Simulation summary

Sr3O2 (P2_1/c, No. 14) / r²SCAN / V/N 25.6 Å³/atom
Sc3O4 (C2/m, No. 12) / r²SCAN / V/N 12.0 Å³/atom
GaP3N6 (P1, No. 1) / r2SCAN+rVV10 / calculated electronic band gap 4.05 eV
CuNbCO5 (C2/c, No. 15) / r2SCAN+rVV10 / mass density 4.82 g cm⁻³ / energy relative to competing phases 71 meV atom⁻¹ / cohesive energy of the solid 5.95 eV/atom
cubic CaSiO3 perovskite (Pm-3m) / r²SCAN / mass density 4.24 g cm⁻³ / cohesive energy of the solid 6.14 eV/atom; vs expt.: density 4.2 g/cm³ (cubic perovskite, 298 K)
MoGa2B (P-1) / r²SCAN / formation energy -0.21 eV/atom
NaRuO3 (Pnma, No. 62) / r²SCAN / largest atomic magnetic moment 1.29 Bohr magnetons / net magnetization 0.00 T / ferromagnetic stabilization energy relative to the lowest competing magnetic order -151 meV per magnetic atom
rhombohedral antimony / r2SCAN+D4 / V/N 30.8 Å³/atom; vs expt.: volume 29.99 Å³/atom (78 K, diffraction)
W2MoN5 (Cm) / r²SCAN / mass density 10.55 g cm⁻³ / cohesive energy of the solid 6.00 eV/atom / DOS at the Fermi level 0.103 per eV per atom
Ti3TaC (C2/m, No. 12) / r2SCAN+DMFT at 600 K with a fixed double counting, paramagnetic / energy gap from paramagnetic DMFT 0.0 eV / DFT+DMFT mass enhancement factor 1.13 / Sommerfeld constant per formula unit calculated within DMFT 14.5 mJ/(mol K²) / largest equal-time local moment along one axis in DMFT 1.58 Bohr magnetons / largest screened local moment along one axis from paramagnetic DMFT 0.15 Bohr magnetons
iron palladium (P2_1/m, No. 11), (100) slab / r²SCAN / surface energy per unit area 1.84 J/m²
ScTi4P5 (C2/c, No. 15) / r2SCAN+rVV10 / formation energy -1.37 eV/atom